## LaGa (Pm-3m)
HSE results
density of states within about 0.2 eV of the Fermi level: 0.349 states/eV per atom
mean Fermi velocity: 5.442 10⁵ m/s

## Zr2BN (Cmcm)
MS1 results
density of states within about 0.2 eV of the Fermi level: 0.282 states/eV per atom

## Ti2Nb3Ru5 (P4/mmm), under 2.5 GPa pressure
GGA-PBEsol results
density of states within about 0.2 eV of the Fermi level: 0.903 states/eV per atom

## LaCoGe3 (I4mm), -1% biaxial strain in the (001) plane
GGA-PBEsol results
density of states within about 0.2 eV of the Fermi level: 0.359 states/eV per atom
energy relative to the unstrained cell: 2.530 meV/atom
mean in-plane stress, positive in tension: -2.206 GPa

## Ga4N2AsSb (P3m1)
LAK results
density of states within about 0.2 eV of the Fermi level: 0.167 states/eV per atom

## HgS (P63/mmc)
rev-vdW-DF2 results
density of states within about 0.2 eV of the Fermi level: 0.275 states/eV per atom
mean Fermi velocity: 3.964 10⁵ m/s
energy relative to the P3221 structure: 200.6 meV/atom

## In3Ag2Co2Sb3 (P3m1), under 8 GPa pressure
r2SCAN+SOC results
density of states within about 0.2 eV of the Fermi level: 0.437 states/eV per atom

## CaAu4In2 (I4/mmm), under biaxial strain of -1% in the (100) plane
TASK results
density of states within about 0.2 eV of the Fermi level: 0.240 states/eV per atom

## Ba2LaCoO6 (Fm-3m), +2% biaxial strain in the (001) plane, other dimensions held
vdW-DF2 results
density of states within about 0.2 eV of the Fermi level: 0.583 states/eV per atom
spin polarisation near the Fermi level: -99.54 %
largest spin moment on one atom: 1.288 μB

## YRh2P2 (P4/nmm)
rMS-RPBEl results
density of states within about 0.2 eV of the Fermi level: 0.449 states/eV per atom

## NiCuAl (Imma)
r2SCAN-L results
density of states within about 0.2 eV of the Fermi level: 0.509 states/eV per atom

## Mg3CuN (Pm-3m)
rSCAN results
density of states within about 0.2 eV of the Fermi level: 0.272 states/eV per atom

## La2VAlO6 (P4/mmm)
r²SCAN results
density of states within about 0.2 eV of the Fermi level: 0.149 states/eV per atom
spin polarisation near the Fermi level: 100 %
largest spin moment on one atom: 1.498 μB

## Fe2RhCo2NiGa2 (P-4m2)
AM05+SOC results
density of states within about 0.2 eV of the Fermi level: 0.846 states/eV per atom
largest spin moment on one atom: 2.834 μB
largest orbital moment on one atom, in size: 0.064 μB

## NiSi (P4/mmm)
r²SCAN results
density of states within about 0.2 eV of the Fermi level: 0.372 states/eV per atom
mean Fermi velocity: 4.885 10⁵ m/s
shear modulus (Hill average): 28.27 GPa
Young's modulus (Hill average): 81.02 GPa
elastic constant C11: 287.6 GPa
elastic constant C12: 140.3 GPa
lab value: NiSi (Pnma): Young's modulus 132 GPa (average in polycrystalline thin film)

## RbRh3O6 (C2/m)
GGA-PBEsol results
density of states within about 0.2 eV of the Fermi level: 0.817 states/eV per atom

## WTiSe4 (Cmmm)
r²SCAN results
density of states within about 0.2 eV of the Fermi level: 0.730 states/eV per atom

## Hg2PoTe (P4/mmm), under uniaxial strain of +2% in the [110] direction
HSE12 results
density of states within about 0.2 eV of the Fermi level: 0.444 states/eV per atom
mean Fermi velocity: 7.989 10⁵ m/s
energy relative to the unstrained cell: 2.738 meV/atom
uniaxial stress, positive in tension: 1.522 GPa

## Fe3Ge (Pm-3m), 120° spin structure
DFT-LDA results
density of states within about 0.2 eV of the Fermi level: 1.944 states/eV per atom
mean Fermi velocity: 1.079 10⁵ m/s
largest spin moment on one atom: 1.639 μB
energy relative to the parallel start: 195.3 meV per Fe atom
lab value: Fe3Ge (Pm-3m): ordered moment 2.2 μB (for Fe, magnetization and Mossbauer spectroscopy)

## HfTe2 (P63mc), (0001)-plane biaxial strain: +1.6%, cell clamped out of plane
rev-vdW-DF2 results
density of states within about 0.2 eV of the Fermi level: 0.274 states/eV per atom
energy relative to the unstrained cell: 3.601 meV/atom
mean in-plane stress, positive in tension: 1.233 GPa

## Mo6Al2C (I4/mmm)
GGA-PBEsol results
density of states within about 0.2 eV of the Fermi level: 0.819 states/eV per atom

## VFeGaC (P63mc)
GGA-PBEsol results
density of states within about 0.2 eV of the Fermi level: 0.630 states/eV per atom
spin polarisation near the Fermi level: -38.29 %
largest spin moment on one atom: 1.376 μB
magnetocrystalline anisotropy (positive for an easy axis): -0.003 meV/atom
magnetocrystalline anisotropy per volume (positive for an easy axis): -0.050 MJ/m³
orbital moment of the most magnetic element: 0.021 μB

## V6C3B (R3)
SCAN results
density of states within about 0.2 eV of the Fermi level: 0.524 states/eV per atom

## Ti3Nb2V2 (C2/m)
GGA-PBEsol results
density of states within about 0.2 eV of the Fermi level: 1.532 states/eV per atom
shear modulus (Hill average): 30.05 GPa
Young's modulus (Hill average): 84.45 GPa
Poisson's ratio (Hill average): 0.405
longitudinal speed of sound in a polycrystal: 5.386 km/s
transverse speed of sound in a polycrystal: 2.151 km/s

## Ga2B3N3P2 (I-4m2), under 9 GPa pressure
HSE results
remark: doubtful
density of states within about 0.2 eV of the Fermi level: 0.172 states/eV per atom

## Mg3YLu2Co2Au (Amm2), using the Mg3YLu2Ir2Au cell parameters
vdW-DF-C09 results
density of states within about 0.2 eV of the Fermi level: 0.803 states/eV per atom

## A7 P (R-3m), +1% uniaxial strain along [1-100]
rev-vdW-DF2 results
density of states within about 0.2 eV of the Fermi level: 0.138 states/eV per atom
energy relative to the unstrained cell: 0.566 meV/atom
uniaxial stress, positive in tension: 1.012 GPa

## Fe8Cd (I4/mmm)
GGA-PBEsol results
density of states within about 0.2 eV of the Fermi level: 0.889 states/eV per atom
spin polarisation near the Fermi level: -2.16 %
largest spin moment on one atom: 2.387 μB

## WRu4Al3 (I4/mmm)
HSE results
density of states within about 0.2 eV of the Fermi level: 0.206 states/eV per atom

## Hf4N3 (C2/m), under biaxial strain of -1% in the (001) plane
SG4 results
density of states within about 0.2 eV of the Fermi level: 0.325 states/eV per atom
energy relative to the unstrained cell: 3.675 meV/atom
mean in-plane stress, positive in tension: -4.593 GPa

## NiPd3Ge4 (Pm)
GGA-PBEsol results
density of states within about 0.2 eV of the Fermi level: 0.285 states/eV per atom

## TiW5Al2 (P-4m2)
AM05 results
density of states within about 0.2 eV of the Fermi level: 0.454 states/eV per atom